Computed values

trigonal TaWS₂Se₂ (P3m1), (0001) biaxial strain, ε = +2%; HSEsol; computed E_gap: 0.00 eV
Zr3S5Te (P3m1), +3% uniaxial strain along [11-20]; HSE06+D3(BJ); computed E_gap: 0.00 eV
triclinic C₆H₄ClNO₂ (P1), P = 4 GPa; mBEEF; computed E_gap: 3.10 eV
fluorite-type Al₂Cu; DFT (PBEsol); electronic density of states near the Fermi level (within about 0.2 eV): 0.281 states/eV per atom; ⟨vF⟩: 11.40 10⁵ m/s; shear modulus (VRH average): 59.07 GPa; Young's modulus (Voigt–Reuss–Hill average): 148.5 GPa; structural energy difference relative to the I4/mcm form: -1.29 meV atom⁻¹; Poisson's ratio νH in the Hill approximation: 0.257; vs measured: Al2Cu (I4/mcm): shear modulus = 41.4 GPa (4.2 K, ultrasonic pulse-echo), Poisson's ratio = 0.34; Al2Cu (theta phase, I4/mcm): Young's modulus = 109.9 GPa (4.2 K, pulse-echo-overlap ultrasound)
Li2ZnScInSe4S (Cm); r2SCAN meta-GGA; ΔEf: -1.27 eV per atom
rhombohedral Ga₅N₃P₂ (R3m); r2SCAN meta-GGA; electronic density of states near the Fermi level (within about 0.2 eV): 0.042 states/eV per atom
V5Al (Cmmm); HSE06 hybrid DFT; Debye temperature ΘD from the average sound velocity: 504.6 K
monoclinic Sc₂InGaS₆ (Pm); PET-OMat-S+D3(BJ) (machine-learned potential); V/N: 23.0 Å3/atom
tetragonal Zn₂SiO₄ (I-42m), +0.5% [001] uniaxial strain; MACE-MPA-0 (machine-learned potential); strain energy per atom: 0.055 meV atom⁻¹; axial stress under uniaxial loading (tensile positive): 0.272 GPa
tetragonal Mg₄La₅Y₃ (I4/mmm); DFT-LDA (remark: doubtful: it includes the strain energy of another functional's geometry); ΔEf: -0.05 eV per atom
tetragonal SrAu₅Zn (I-4m2); HSE12s+SOC; computed E_gap: 0.00 eV
trigonal Sr₃SSe₂ (P-3m1), +1% [1-100] uniaxial strain; LAK; V/N: 30.5 Å3/atom
orthorhombic ordered Mg₀.₅Cd₀.₅As₂ (P222₁), superlattice with a 2 + 2 repeat; PET-OMat-S (machine-learned potential); ΔEf: -0.18 eV per atom
rhombohedral Sc₆InGaN₈ (R3m); DFT (PBEsol); electron band mass: 0.39 m₀
cubic NiAlGe (F-43m); HSE06 hybrid DFT; computed E_gap: 0.00 eV
Hf2Zr2CN3 (Pmm2); DFT (PBEsol); Debye temperature ΘD from the average sound velocity: 595.9 K
rhombohedral Na₂SrPbI₆ (R3); optB86b-vdW (remark: doubtful: it includes the strain energy of another functional's geometry); ΔEf: -1.51 eV per atom
tetragonal ordered SrS₀.₂Se₀.₈ (I4/mmm), P = 1 GPa; HSE06 hybrid DFT; a: 4.373 Å; length of lattice vector c: 30.89 Å; mass per unit volume: 4.420 g/cm³; average distance from each atom to its closest neighbor: 3.061 Å
monoclinic Pb₂Sn₃HgTe₆ (Cm); SevenNet-l3i5 (machine-learned potential); V/N: 33.3 Å3/atom
triclinic Cu₂InGaTe₂Se₂ (P1); optB88-vdW (remark: doubtful: the gap is so narrow that the bands may be crossed or inverted); computed lowest direct bandgap: 0.047 eV
Ba2CrSbO6 (Fm-3m); r2SCAN meta-GGA; electron band mass: 0.52 m₀
trigonal CsTl₂I₃ (P-3m1), in the unit cell of CsK₂I₃; HSE06 hybrid DFT; computed E_gap: 3.44 eV
orthorhombic Mg₅Au₃ (Cmmm); DFT (PBEsol); V/N: 18.1 Å3/atom
tetragonal AuBiO₄ (I-4); DFT (PBEsol); wavenumber of the lowest-lying optical phonon at the Brillouin zone centre (negative if imaginary): 119.6 cm-1
tetragonal Ti₂TaNbRu₄ (P4/mmm); r2SCAN meta-GGA; a: 4.399 Å; length of lattice vector c: 6.237 Å; mass per unit volume: 10.64 g/cm³; average distance from each atom to its closest neighbor: 2.692 Å
cubic Cs₂TiF₆ (Fm-3m); HSE06 hybrid DFT; ΔEf: -3.43 eV per atom
YNi3Au2 (P6/mmm), on the lattice of YNi3Cu2; DFT (PBEsol) (remark: without LO-TO splitting); highest Γ-point phonon frequency: 385 cm-1
ZnPt2In (Pmm2); DFT-LDA (remark: without LO-TO splitting); highest Γ-point phonon frequency: 214 cm-1
Y3PdIn2 (P-3m1); HSE06 hybrid DFT; V/N: 25.1 Å3/atom
monoclinic K₂ThCu₂S₄ (C2/m), (100)-plane biaxial strain: +1.5%, cell clamped out of plane; DFT (PBEsol) (remark: doubtful); static dielectric constant κ: 12.1
tetragonal BaEu₄Y (P4/mmm); DFT (PBEsol); ΔEf: 0.04 eV per atom
monoclinic In₂SnBi₂ (C2/m); rev-vdW-DF2; ΔEf: 0.05 eV per atom